HSE06 hybrid DFT gives Na₄H₂O₂BrCl (#6) (-2% uniaxial strain along [010]) an average volume per atom of 16.2 Å3/atom.
r2SCAN meta-GGA gives KO2Cl (Cmcm) an average volume per atom of 17.8 Å3/atom. As measured, it has a volume of 18.07 Å³/atom (293 K, diffraction).